* KF [Fm-3m]: RPBE C33 43.3 GPa, C44 13.2 GPa, C66 13.2 GPa; vs measured: C44 = 12.52 GPa (NaCl type, single crystal, 300 K, adiabatic)
* titanium silicon carbide MAX phase: PBEsol atomic volume 11.7 Å³/atom; vs measured: volume = 11.89 Å³/atom (diffraction)
* KZn4(BO3)3 [P2/c]: optB88-vdW length of lattice vector a 6.900 Å, unit-cell edge length b 5.028 Å, unit-cell parameter c 12.491 Å, β 92.22 deg
* C14 zirconium dialuminide: r2SCAN0 length of lattice vector a 5.276 Å, unit-cell parameter c 8.689 Å; vs measured: a = 5.282, c = 8.748 Å (Zn2Mg type)
* rock-salt CaSe [Fm-3m], on the r2SCAN+rVV10 structure: G0W0 and the Bethe-Salpeter equation, for the lowest exciton, which may be dark or indirect (remark: estimated for the indirect exciton, with the direct one at 4.77 eV) calculated E_g (optical) 3.74 eV; vs measured: band gap = 3.85 eV (NaCl type, single crystal, 2 K, indirect, X conduction band to Γ valence band)
* CrCl3 [C2/m]: HSE06 calculated VBM–CBM gap 4.01 eV; vs measured: optical gap = 3.1 eV (monoclinic layered, optical transmission)
* sodium hexatitanate (Na2Ti6O13) [C2/m], r2SCAN-optimized structure: r2SCANh calculated VBM–CBM gap 4.34 eV; vs measured: band gap = 3.5 eV (powder)
* α-manganese sulfate: r2SCAN atomic volume 12.1 Å³/atom; vs measured: volume = 12.09 Å³/atom (diffraction)